[MACE-MPA-0 (machine-learned potential)] Pt3Pd (space group P63/mmc): volume = 15.7 Å³/atom
[r²SCAN] hexagonal lanthanum sesquioxide: volume = 16.4 Å³/atom [experiment: La2O3 (Ia-3): volume = 18.62 Å³/atom (diffraction)]
[r²SCAN] NiAu2Ag3Pd6In3 (space group Cm): volume = 17.0 Å³/atom
[HSE06] Mg3BeCd2Se6 (magnesium beryllium cadmium selenide) (space group P1): volume = 25.3 Å³/atom
[r²SCAN] intermetallic V4NiGa (space group Cmmm): volume = 12.8 Å³/atom
[SevenNet-l3i5 (machine-learned potential)] K3NaAg2SbBi (space group Pm): volume = 34.4 Å³/atom
[rev-vdW-DF2] TlInCl6 (thallium indium chloride) (space group C2): volume = 27.3 Å³/atom
[SevenNet-l3i5 (machine-learned potential)] intermetallic Ta3Nb4 (space group I4/mmm): volume = 18.3 Å³/atom
[PBEsol] intermetallic MnCoZn2 (space group Pmmm): volume = 12.2 Å³/atom
[r²SCAN] ordered Ba0.5Sr0.5HBr2 (space group Pm): volume = 28.5 Å³/atom
[r²SCAN] YScSb (yttrium scandium antimonide) (space group P4/nmm): volume = 25.6 Å³/atom
[PET-OMAD-S (machine-learned potential)] Ruddlesden-Popper ZrBa2O4: volume = 16.6 Å³/atom [experiment: volume = 17.16 Å³/atom (diffraction)]
[PET-OMat-S (machine-learned potential)] MnPdNi3 (space group Cm): volume = 12.2 Å³/atom
[PBEsol] CaRhBi (space group Pnma): volume = 22.5 Å³/atom
[PET-OMat-S (machine-learned potential)] BaSr2Mg2As4 (barium strontium magnesium arsenide) (space group C2/m): volume = 28.3 Å³/atom
[r²SCAN] In2AlPAs2 (space group I-4m2): volume = 25.6 Å³/atom